Computed values

Co1 Sc2 Sn6 (Cmmm), (110) slab, spin polarization neglected; DFT (r2SCAN); surface energy: 0.92 J m-2
ordered CdSe$_{0.75}$S$_{0.25}$ (Pmn2$_{1}$), $\mathrm{O_{i}}$; the study of a defect in HSE06 (with r2SCAN's lattice and size correction); donor level below the CBM (HSE06): 1.32 eV; HSE06 ionization energy of the deepest defect level, measured from the nearer band edge: 0.36 eV
Zr2InN (P63/mmc), (10-10) surface; RPBE (remark: on (10−10), with the saddle 0.06 eV below the gas); dissociative adsorption barrier of gas-phase H$_{2}$O (RPBE): 0.00 eV
C3 Pb2 Zr5 (R-3m); DFT (r2SCAN); total magnetic moment per atom: 0.00 μ_B/atom
C2 Ga1 Mn2 Ti1 (P6$_{3}$/mmc); DFT (r2SCAN); crystal density: 6.34 g/cc; E$_{compound}$ − E$_{competing}$ phases: -1 meV atom⁻¹; crystal binding energy relative to isolated atoms: 5.31 eV/atom; DOS at E$_{F}$: 0.40 per eV per atom
Ca4 Mn3 O12 Sb1 (P-1); r2SCAN+U; total magnetic moment per atom: 0.50 μ_B/atom
Ca8In3 (P-1); DFT (r2SCAN); shear modulus: 20 GPa; Young modulus: 48 GPa
chalcopyrite BeSiAs2 (I-42d), start: r²SCAN; G0W0@r2SCAN; minimum over k of E$_{c}$(k) − E$_{v}$(k) in r2SCAN-based G0W0: 1.95 eV; direct QP gap minus fundamental QP gap (G_0W_0 from r2SCAN): 0.04 eV
thortveitite-type In$_{2}$Ge$_{2}$O$_{7}$; DFT (r2SCAN); shear modulus: 54 GPa; Young modulus: 144 GPa
VFeB (Pnma), elements: metals; DFT (r2SCAN); minimum site-exchange energy of two unlike atoms: 1.33 eV
Ga2 Sc3 Zn1 (P-3m1), (01-14) slab; DFT (r2SCAN); surface energy: 1.35 J m-2
Hg1 Rb2 Sn1 Te4 (I-42m); G0W0@r2SCAN (with r2SCAN's spin-orbit coupling added); calculated direct bandgap E$_{g}$,dir (G0W0 with SOC): 1.81 eV; calculated ΔE$_{g}$ (direct minus fundamental, SOC-corrected G0W0): 0.41 eV
hexagonal Ta$_{2}$N (P-31m), dilute limit of Mn doping; DFT (PBEsol); Ta-site substitutional solution enthalpy of Mn: 1.26 eV; solution energy of Mn on the Ta site at saturation: 1.40 eV; volume change per Mn atom substituting for Ta: -3.7 Å3
Nb5 Ta2 W5 (C2/m); DFT (r2SCAN); K$_{0}$: 230 GPa
Cu7 Ni5 (Cmmm); DFT (r2SCAN); shear modulus: 72 GPa; Young modulus: 192 GPa
Sb2 Sr1 (C2/m); DFT (r2SCAN); total magnetic moment per atom: 0.00 μ_B/atom
ordered Ga$_{0.875}$Al$_{0.125}$Bi (F-43m); r2SCAN+rVV10; average volume per atom: 31.6 Å3/atom
HgZn4S5 (R3m); r2SCAN+rVV10; shear modulus: 29 GPa; Young modulus: 76 GPa
C1 F3 Na2 O3 Y1 (Pbca); r2SCAN+rVV10; crystal density: 3.54 g/cc; E$_{compound}$ − E$_{competing}$ phases: -2 meV atom⁻¹; crystal binding energy relative to isolated atoms: 5.54 eV/atom
Ag1 As2 Pr1 (P4/nmm); r2SCAN+rVV10; average volume per atom: 21.8 Å3/atom [observed: Ag1 As2 Pr1 (Pnma): volume 21.57 Å³/atom (diffraction)]
C40 HfSn$_{2}$, (11-21) slab; RPBE (remark: on (11−21), O next to Hf, H to Hf and Sn); RPBE dissociative adsorption energy of H$_{2}$O (adjacent fragments): -1.21 eV
O6 Si2 Ti1 (C2); DFT (r2SCAN); average volume per atom: 14.2 Å3/atom
Ag1 I3 V1 (C2/m); r2SCAN+U+rVV10; shear modulus: 8 GPa; Young modulus: 22 GPa
Ca3Ir4Ge4 (I-43m), (321) surface; DFT (PBEsol); surface energy: 1.42 J m-2